Calculated properties

Mn2BaP2 (space group #139)
functional: DFT (r2SCAN)
maximum magnetic moment on an individual atom: 3.70 μB
magnetization: 0.00 T
expt.: ordered moment = 4.2 μB (ThCr2Si2-type tetragonal, powder, for Mn, neutron diffraction)

KSO2Br(001) slab (space group #59)
functional: r²SCAN+rVV10
surface energy: 0.2 J/m²

Ni6Y3Ge2 (space group #229)
functional: DFT (r2SCAN)
r2SCAN full-QHA average linear CTE at 300 K: 14.6 ppm/°C
absolute ratio of negative- to positive-Grüneisen mode contributions to thermal expansion at 300 K, calculated with r²SCAN: 0.00 %

Th3CeO8 (space group #166)
functional: hybrid DFT (HSE06)
computed electronic band gap: 3.7 eV

SrMg2N2 (space group P-3m1)
functional: an optimally tuned hybrid with spin-orbit coupling
computed electronic band gap: 3.2 eV

Hf2Sc3Sb3 (space group #193)
functional: DFT (r2SCAN)
net magnetization: 0.0 μB per atom

PdGeTe4 (space group #10)
functional: r²SCAN+rVV10
shear modulus μ: 28 GPa
Young modulus: 73 GPa

LuPt2B (space group P6222)
functional: r²SCAN+rVV10
V/N: 16 Å3/atom

InHg2CuS4 (space group #31)
functional: DFT (r2SCAN)
shear modulus μ: 20 GPa
Young modulus: 54 GPa

Zn2SnSiP4 (space group I-4)
functional: an optimally tuned hybrid with spin-orbit coupling
computed electronic band gap: 2.0 eV

SnMgK2S4 (space group #82)
functional: hybrid DFT (HSE06)
V/N: 29 Å3/atom

TiScB4(0001) slab (space group #191)
functional: DFT (r2SCAN)
work function Φ: 3.2 eV